First-principles data

crystal & symmetry & system & theory & remark & result & expt. \\
\hline
rhombohedral MnBO3 & R-3c, rhombohedral & - & GGA-PBEsol & doubtful: the cell is unstable against strain in DFT & elastic tensor component C11 84.14 GPa; elastic tensor component C12 446.3 GPa; elastic tensor component C13 117.1 GPa; elastic tensor component C33 233.8 GPa; elastic tensor component C44 -82.45 GPa & - \\
orthorhombic SrYAgSe3 & Cmcm, orthorhombic & - & MACE-MPA-0 (machine-learned potential) & - & lowest optical phonon frequency at Γ (imaginary shown as negative) 40.94 cm-1 & - \\
cubic LiZrRhPb & F-43m, cubic & - & optB88-vdW & - & modulus of rigidity (Hill average) 47.97 GPa; Hill Young's modulus EH 125.8 GPa; elastic tensor component C11 154.4 GPa; elastic tensor component C12 89.28 GPa; elastic tensor component C44 62.17 GPa & - \\
tetragonal ordered Hg0.2Mg0.8S & I-4, tetragonal & uniaxial strain ∥ [110]: +4.5% & GGA-PBEsol & - & volume per atom 23.2 Å3/atom & - \\
rhombohedral Li2CaAg2As2 & R-3m, rhombohedral & uniaxial strain ∥ [0001]: -0.75% & mBEEF & - & volume per atom 18.6 Å3/atom & - \\
monoclinic ordered Hf0.5Zr0.5SnSeTe3 & Pm, monoclinic & using the HfZrTi2Se2Te6 cell parameters & rev-vdW-DF2 & - & density of electronic states g(E) within roughly 0.4 eV on either side of the Fermi level 0.447 states/eV per atom & - \\
orthorhombic ordered In0.8Al0.2P0.8Sb0.2 & Imm2, orthorhombic & -1.5% (001) biaxial strain & r²SCAN & doubtful & k (589 nm) 0.299 & - \\
HfSnS2Te2 & Imma & - & PET-MAD-S 1.6 (machine-learned potential) & - & lowest optical phonon frequency at Γ (imaginary shown as negative) 43.39 cm-1 & - \\
tetragonal SrLa2S2F4 & I4/mmm, tetragonal & - & OFR2 & - & volume per atom 17.6 Å3/atom & - \\
monoclinic HfNb2Sn & P21/m, monoclinic & - & TM & - & volume per atom 19.8 Å3/atom & - \\
monoclinic RuO4 & C2/c, monoclinic & +1% (001) biaxial strain & HSE06+D3 & - & theoretical direct band gap 3.937 eV; strain energy per atom -0.086 meV atom⁻¹; mean in-plane stress (negative in compression) 0.204 GPa & - \\
tetragonal Rb2ZrClBr5 & I4mm, tetragonal & - & PET-OMAD-S (machine-learned potential) & without LO-TO splitting & ω_max(Γ) 300 cm-1 & - \\
triclinic V2Ga3 & P-1, triclinic & - & PET-MAD-S 1.6 (machine-learned potential) & - & volume per atom 14.3 Å3/atom & - \\
tetragonal CSe2 & P42/mnm, tetragonal & P = 2 GPa & HLE17 & doubtful & electron effective mass 1.21 m_e & - \\
tetragonal Sr2RuSe4 & I4/mmm, tetragonal & - & GGA-PBEsol & - & density of electronic states g(E) within roughly 0.2 eV on either side of the Fermi level 0.810 states/eV per atom & - \\
rhombohedral CuAuSn6 & R-3, rhombohedral & - & r²SCAN & - & volume per atom 24.4 Å3/atom & - \\
orthorhombic Co7Ni5 & Pmm2, orthorhombic & uniaxial strain ∥ [001]: +3% & HSE & - & net magnetization 1.58 μB/atom & - \\
rhombohedral Mn2Ni3 & R-3m, rhombohedral & -1.2% (10-10) biaxial strain & GGA-PBEsol & doubtful: the reference from which the result counts may be unsound & strain energy per atom -1.284 meV atom⁻¹ & - \\
Mn3Sn & Fm-3m & -1.5% uniaxial strain along [001] & PBEsol+SOC & not the ground state & density of electronic states g(E) within roughly 0.2 eV on either side of the Fermi level 1.260 states/eV per atom; largest single-site spin moment (m_max) 2.544 Bohr magnetons; max. abs. orbital moment on a single atom 0.017 Bohr magnetons & unstrained Mn3Sn (hexagonal, AB-stacked breathing kagome, P63/mmc): ordered moment 3 μB (for Mn, neutron diffraction) \\
rhombohedral KHfS2 & R-3m, rhombohedral & - & PBEsol+SOC & - & density of electronic states g(E) within roughly 0.2 eV on either side of the Fermi level 0.390 states/eV per atom; mean Fermi speed 5.385 10⁵ m/s & - \\
orthorhombic CoB2 & Pmmn, orthorhombic & - & r²SCAN & - & density of electronic states g(E) within roughly 0.2 eV on either side of the Fermi level 0.623 states/eV per atom & - \\
tetragonal CO2 & P42/mnm, tetragonal & - & rev-vdW-DF2 & - & theoretical direct band gap 6.812 eV & - \\
cubic WO3 & - & - & TPSS & doubtful: it includes the strain energy of another functional's geometry & relative energy E_rel (reference: P21/c structure) 24.03 meV atom⁻¹ & - \\
trigonal GaAl2As3 & P3m1, trigonal & +2.4% (0001) biaxial strain & HSE & - & volume per atom 23.7 Å3/atom & - \\